Computed values

## Sn3S2Se2Te2 (P3m1)
DFT (LDA) results
volume per atom: 25.2 A^3/atom

## Ag3NO3S (R3c)
MACE-MPA-0 (machine-learned potential) results
volume per atom: 15.2 A^3/atom
experiment: Ag3NO3S (P213): volume 15.58 Å³/atom (diffraction)

## BeCdGe2As4 (I-42m)
hybrid DFT (HSE06) results
volume per atom: 22.3 A^3/atom

## A-type Y2O3 (P-3m1), at 8 GPa
DFT (PBEsol) results
volume per atom: 12.6 A^3/atom
experiment: Y2O3 (Ia-3) at ambient pressure: volume 14.81 Å³/atom (diffraction)

## BaYCuSe3 (Cmcm)
hybrid DFT (HSE06) results
volume per atom: 26.0 A^3/atom

## Ti5Al2 (C2/m), under 12 GPa
EAM (force field) results
remark: doubtful: it relaxed to a cell whose proportions differ from the given one's by over 8%
volume per atom: 15.7 A^3/atom

## Zr3IrNi2Zn3 (P-62m)
BEEF-vdW results
volume per atom: 16.4 A^3/atom

## Y4NS3 (Cmmm)
hybrid DFT (HSE06) results
volume per atom: 19.4 A^3/atom

## Zr3InB4 (Pmmm)
DFT (LDA) results
volume per atom: 12.6 A^3/atom

## Ba2Lu2O5 (P4/mmm), under 4 GPa
r2SCAN-L results
volume per atom: 16.6 A^3/atom

## InGaB2Sb4 (Amm2)
DFT (PBEsol) results
volume per atom: 24.1 A^3/atom

## CuAl (P4_2/mmc)
TPSS results
volume per atom: 13.4 A^3/atom
experiment: CuAl (C2/m): volume 14.03 Å³/atom (diffraction)

## In4Se3S (R3m), +0.5% uniaxial strain parallel to [11-20]
r2SCAN+D3(BJ)-ATM results
volume per atom: 29.0 A^3/atom

## WRh2Cu (Pmmm)
hybrid DFT (HSE06) results
volume per atom: 13.6 A^3/atom

## InAl3PAs3 (Pmm2), under 4 GPa
PET-OMat-S (machine-learned potential) results
volume per atom: 22.9 A^3/atom

## Mg2LiNi (P4/mmm)
DFT (LDA) results
volume per atom: 14.9 A^3/atom

## GeS2 (P4_2/nmc)
rVV10 results
volume per atom: 22.7 A^3/atom
experiment: GeS2 (I-42d): volume 22.88 Å³/atom (diffraction)

## W2Mo2SeS7 (P1)
r2SCAN+rVV10 results
volume per atom: 18.4 A^3/atom

## Pb2SnSSe2 (P-3m1), +1% biaxial strain in the (10-10) plane
HISS results
volume per atom: 27.8 A^3/atom

## Nb3RuCN2 (Imm2)
r2SCAN+SOC results
volume per atom: 11.7 A^3/atom

## Mg2Sb2Se3SI2 (Cm)
DFT (PBEsol) results
volume per atom: 26.1 A^3/atom

## NaLi2Lu3S6 (C2/m)
r2SCAN+D4 results
volume per atom: 20.0 A^3/atom

## CuSiAsTe (R3m)
DFT (r2SCAN) results
volume per atom: 23.4 A^3/atom

## InGaAsSb (R3m)
DFT (PBEsol) results
volume per atom: 28.5 A^3/atom

## VMnAs (P4/nmm)
hybrid DFT (HSE06) results
volume per atom: 15.2 A^3/atom
experiment: volume 14.97 Å³/atom (diffraction)

## TiCu2Ga (P4/mmm)
SevenNet-l3i5 (machine-learned potential) results
volume per atom: 13.9 A^3/atom

## SrZrAg2 (P4/mmm)
DFT (PBEsol) results
volume per atom: 23.3 A^3/atom

## CuSnAs2 (I-42d)
optPBE-vdW results
volume per atom: 25.2 A^3/atom

## ScPt2Zn (I4/mmm), -2.25% uniaxial strain parallel to [100]
DFT (LDA) results
volume per atom: 14.8 A^3/atom

## Fr2TlInI6 (Fm-3m)
DFT (r2SCAN) results
volume per atom: 48.6 A^3/atom

## Ta2WMo (P4/mmm)
r2SCAN+SOC results
volume per atom: 16.7 A^3/atom

## TaB2 (P6_3/mmc)
DFT (LDA) results
volume per atom: 9.4 A^3/atom
experiment: TaB2 (P6/mmm): volume 8.81 Å³/atom (diffraction)